* A-type Pr2O3 in P-3m1: optB86b-vdW formation energy -3.47 eV/atom; vs experiment: formation enthalpy = -1810 kJ/mol (powder, 298.15 K, assessed solution calorimetry)
* defect chalcopyrite ZnGa2Se4 in I-4: OFR2 volume 23.6 Å³/atom
* monoclinic WAl4 in Cm: revPBE lattice constant a 5.302 Å, lattice constant b 17.899 Å, lattice constant c 5.266 Å, cell angle β 99.99 degrees
* Ag (silver): DFT (LDA) lattice constant a 4.001 Å; vs experiment: a = 4.09 Å (fcc, 300 K, derived from recommended density)
* CrSb2 in Pnnm: DFT (LDA) lattice constant a 5.900 Å, lattice constant b 6.712 Å, lattice constant c 3.208 Å; vs experiment: a = 6.028, b = 6.874, c = 3.272 Å (powder, on the paper's own axes)
* orthorhombic ZnSiN2 in Pna21: vdW-DF3-opt2 volume 10.4 Å³/atom
* cubic zirconia: PBE0 lattice constant a 5.071 Å; vs experiment: a = 5.11 Å (cubic)
* half-Heusler HfPdSn in F-43m: PET-MAD (a learned potential that was trained on r2SCAN), at its own relaxed structure and not DFT's volume 21.0 Å³/atom; vs experiment: volume = 20.83 Å³/atom (diffraction)